## fluorite-type strontium chloride (Fm3̄m)
evGW@r2SCAN results
calculated bandgap energy: 8.21 eV
measured: band gap = 7.5 eV (Cl K and L2)